## tin lead silicide Sn$_2$PbSi [No. 160]
MACE-MPA-0 (machine-learned potential) results
shear modulus (Hill average): 11.23 GPa
Young's modulus (Hill average): 30.74 GPa
elastic constant C11: 57.82 GPa
elastic constant C12: 31.90 GPa
elastic constant C13: 27.65 GPa
elastic constant C33: 61.65 GPa

## Mg$_2$CrSeO$_8$ [No. 38]
CHGNet 0.3.0 (machine-learned potential) results
shear modulus (Hill average): 25.80 GPa
Young's modulus (Hill average): 65.96 GPa
Poisson's ratio (Hill average): 0.278
longitudinal speed of sound in a polycrystal: 5.000 km/s
transverse speed of sound in a polycrystal: 2.771 km/s
elastic Debye temperature: 394.2 K

## YInN2 [R-3m]
PET-OMAD-S+D3(BJ) (machine-learned potential) results
shear modulus (Hill average): 93.79 GPa
Young's modulus (Hill average): 238.0 GPa
elastic constant C11: 329.0 GPa
elastic constant C12: 114.6 GPa
elastic constant C13: 94.60 GPa
elastic constant C33: 285.7 GPa

## Cd$_2$SnGeO$_6$ [No. 146]
MACE-MPA-0 (machine-learned potential) results
shear modulus (Hill average): 43.37 GPa
Young's modulus (Hill average): 117.4 GPa
elastic constant C11: 252.6 GPa
elastic constant C12: 123.2 GPa
elastic constant C13: 75.48 GPa
elastic constant C33: 179.3 GPa

## In$_3$PAs$_2$ [No. 119]
PBE results
shear modulus (Hill average): 27.27 GPa
Young's modulus (Hill average): 69.82 GPa
elastic constant C11: 94.93 GPa
elastic constant C12: 23.23 GPa
elastic constant C13: 40.90 GPa
elastic constant C33: 76.85 GPa

## Cd$_2$BiAsSe$_6$ [No. 157]
PET-OMat-S (machine-learned potential) results
shear modulus (Hill average): 6.25 GPa
Young's modulus (Hill average): 17.31 GPa
elastic constant C11: 47.86 GPa
elastic constant C12: 28.59 GPa
elastic constant C13: 14.86 GPa
elastic constant C33: 28.69 GPa

## Ag$_5$InSbO$_6$ [No. 149]
MACE-MPA-0 (machine-learned potential) results
shear modulus (Hill average): 28.03 GPa
Young's modulus (Hill average): 77.55 GPa
elastic constant C11: 151.3 GPa
elastic constant C12: 82.97 GPa
elastic constant C13: 83.88 GPa
elastic constant C33: 203.4 GPa

## β-Si$_3$N$_4$ [No. 176], relaxed from P63
non-SCC DFTB (tight binding) results
shear modulus (Hill average): 106.3 GPa
Young's modulus (Hill average): 286.6 GPa
elastic constant C11: 457.5 GPa
elastic constant C12: 275.2 GPa
elastic constant C13: 188.5 GPa
elastic constant C33: 622.9 GPa
measured: shear modulus 121 GPa (ceramic, hot-pressed NC-132, with sintering additive, uncorroded), Young's modulus 310 GPa (ceramic, hot-pressed, >95% Si3N4), C11 438 GPa (β, gas-pressure sintered polycrystal, single-crystal constants derived from X-ray elastic constants via Kröner model, X-ray diffraction), C12 195 GPa (β, single crystal), C13 127 GPa (single crystal, Brillouin scattering), C33 600 GPa (β, whiskers)